Q: What does HSE06@PBE give for orthorhombic ordered Ge0.5Si0.5O2 [Imm2]?
A: The calculated lowest direct band-gap energy E_dir is 6.077 eV.

Task: estimate the GFN1-xTB (tight binding) result for a two-dimensional (2D) nanosheet of NbS2 (+6% equibiaxial in-plane strain) (remark: without LO-TO splitting).
Answer: highest optical phonon frequency at Γ 304 cm⁻¹

Q: What does DFT-PBE give for rhombohedral Co11Mn4Si5 [R-3m]?
A: The magnetic moment per atom is 1.2 Bohr magnetons per atom.

Task: estimate the DFT-PBE result for rhombohedral ordered CdS0.2Se0.4Te0.4 [R3m] (-0.5% strain applied along the [0001] axis).
Answer: cell length a 4.472 Å, unit-cell parameter c 54.47 Å, theoretical density 5.319 g/cc, mean distance to the closest neighbouring atom 2.686 Å, shortest center-to-vertex distance in the Se coordination polyhedron 2.672 Å and maximum first-shell bond length around selenium 2.714 Å

Task: estimate the MACE-MPA-0 (machine-learned potential) result for cubic Pb3Ca [Pm-3m].
Answer: polycrystalline P-wave velocity 2.476 km s⁻¹, vt (polycrystal) 1.283 km s⁻¹ and elastic-constant Debye temperature TD 137.1 K

Q: What does DFT-PBEsol give for cubic Sb2Sn2O7 [Fd-3m]?
A: The me* is 0.39 mₑ.

Q: What does DFT-PBEsol give for trigonal NiPtRu2 [P3m1]?
A: The electronic density of states near the Fermi level (within about 0.2 eV) is 1.273 states/eV per atom and the average band velocity magnitude at EF is 3.192 10⁵ m/s.

Task: estimate the MACE-MPA-0 (machine-learned potential) result for CuSnF6 [P-1] (remark: doubtful).
Answer: average volume per atom 15 Å³ per atom
In experiments on it, the volume is 13.44 Å³/atom (diffraction).

Q: What does DFT-PBE give for orthorhombic IrPdGeSi [Pmn21]?
A: The enthalpy of formation is -0.5 eV/atom.

Task: estimate the PET-OMat-S (machine-learned potential) result for rhombohedral WZr2HfF12 [R-3m] (remark: doubtful: it relaxed to a cell whose proportions differ from the given one's by over 8%).
Answer: elastic stiffness c44 59.73 GPa, νH 0.375, polycrystalline P-wave velocity 4.900 km s⁻¹, vt (polycrystal) 2.189 km s⁻¹ and elastic-constant Debye temperature TD 276.4 K

Task: estimate the DFT-PBEsol result for monoclinic NiCo5Ru [Cm].
Answer: electronic density of states near the Fermi level (within about 0.2 eV) 1.460 states/eV per atom, spin polarization P close to the Fermi level -39.86 % and largest atomic spin magnetic moment 1.737 Bohr magnetons

Q: What does DFT-PBE give for rhombohedral SnAl2PbO6 [R3]?
A: The cell length a is 5.314 Å, the unit-cell parameter c is 13.86 Å, the theoretical density is 6.990 g/cc and the mean distance to the closest neighbouring atom is 1.987 Å.

Task: estimate the MACE-MPA-0 (machine-learned potential) result for rhombohedral BiRbO2 [R-3m].
Answer: bulk modulus B 65 GPa

Q: What does HSE06@PBE give for ZnP2O6 [Cc] (+2% uniaxial strain along [100])?
A: The calculated lowest direct band-gap energy E_dir is 6.834 eV.

Q: What does rVV10 give for trigonal MoWTaS6 [P3m1] (under biaxial strain of -1.5% in the (0001) plane)?
A: The electronic density of states near the Fermi level (within about 0.2 eV) is 0.274 states/eV per atom, the strain energy Es is 6.930 meV atom⁻¹ and the avg. in-plane stress (+ = tension) is -4.055 GPa.

Q: What does DFT-PBE give for chalcopyrite MgSiN2 [I-42d] (+1% uniaxial strain along [001])?
A: The me* is 0.42 mₑ.

Task: estimate the DFT-PBEsol result for B1 AgF.
Answer: average band velocity magnitude at EF 2.228 10⁵ m/s

Q: What does DFT-PBE give for Al [Im-3m] (remark: doubtful: the cell is unstable against strain in DFT)?
A: The elastic stiffness c11 is 47.59 GPa, the elastic stiffness c12 is 82.00 GPa and the elastic stiffness c44 is 36.96 GPa.

Q: What does DFT (LDA) give for orthorhombic Co2FeMn [Imm2] (under biaxial strain of +2.4% in the (001) plane)?
A: The electronic density of states near the Fermi level (within about 0.2 eV) is 0.700 states/eV per atom, the average band velocity magnitude at EF is 3.419 10⁵ m/s, the spin polarization P close to the Fermi level is -6.80 % and the largest atomic spin magnetic moment is 3.112 Bohr magnetons.

Q: What does SevenNet-l3i5 (machine-learned potential) give for tetragonal PdBaO2 [P4/mmm]?
A: The Voigt–Reuss–Hill shear modulus is 46.08 GPa, the VRH Young's modulus is 118.8 GPa, the maximum phonon frequency at Γ (simulation cell) is 510.3 cm⁻¹, the νH is 0.289, the polycrystalline P-wave velocity is 4.760 km s⁻¹ and the vt (polycrystal) is 2.591 km s⁻¹.

Q: What does DFT-PBEsol give for monoclinic Ni2CoPtGe2Si2 [Pm] (under biaxial strain of -1.5% in the (010) plane)?
A: The electronic density of states near the Fermi level (within about 0.2 eV) is 0.302 states/eV per atom, the strain energy Es is 3.478 meV atom⁻¹ and the avg. in-plane stress (+ = tension) is -2.857 GPa.

Q: What does DFT (LDA) give for Al2PSb [R3m] (+1% biaxial strain in the (0001) plane)?
A: The frequency of the lowest Γ-point optical mode (negative values denote imaginary frequencies) is 75.47 cm⁻¹.

Q: What does DFT (r2SCAN) give for orthorhombic ordered Ta0.5Nb0.5MoAl6 [Pmmm] (-2.4% strain applied along the [100] axis)?
A: The calculated electronic band gap is 0.0 eV.

Q: What does RPBE give for a two-dimensional (2D) nanosheet of SnCuO2 (+2.4% equibiaxial in-plane strain) (remark: without LO-TO splitting)?
A: The highest optical phonon frequency at Γ is 437 cm⁻¹.